DFT results

r2SCAN meta-GGA run on tetragonal Ga₄BaB₅ [P4/mmm] finished: volume = 14.2 Å³/atom
r2SCAN meta-GGA run on CsNb2HO5 [C2], no spin finished: volume = 16.0 Å³/atom
r2SCAN+rVV10 run on orthorhombic PdGeSe [Pca2₁] finished: volume = 18.5 Å³/atom
r2SCAN meta-GGA run on orthorhombic In₂AuCa [Cmcm] finished: volume = 23.7 Å³/atom [experiment: volume = 23.29 Å³/atom (diffraction)]
r2SCAN meta-GGA run on tetragonal BeCd₂Si₂O₇ [P-42₁m] finished: volume = 11.1 Å³/atom
r2SCAN meta-GGA run on tetragonal VScGeH [I4/mmm] finished: volume = 13.0 Å³/atom
r2SCAN meta-GGA run on cubic W₄TaLu [F-43m] finished: volume = 18.1 Å³/atom
r2SCAN meta-GGA run on V6Al2H3 [R32] finished: volume = 10.7 Å³/atom
r2SCAN+rVV10 run on BaGa2GeS6 [P1] finished: volume = 23.1 Å³/atom
r2SCAN+rVV10 run on orthorhombic TiO₃H₂ [Amm2] finished: volume = 8.5 Å³/atom
r2SCAN+rVV10 run on monoclinic Bi₆NiBr [Cm] finished: volume = 31.3 Å³/atom
r2SCAN meta-GGA run on orthorhombic Ga₂RaS₄ [Cccm] finished: volume = 27.4 Å³/atom
r2SCAN meta-GGA run on Li3Ce3BeB2 [P-62m] finished: volume = 17.3 Å³/atom
HSE06 hybrid DFT run on hexagonal Mg₃LaN₃ [P6₃/m] finished: volume = 15.7 Å³/atom
r2SCAN meta-GGA run on tetragonal MoNa₂Se₄ [I-42m] finished: volume = 29.8 Å³/atom
r2SCAN+rVV10 run on monoclinic SnNa₂O₂ [P2₁/c] finished: volume = 16.0 Å³/atom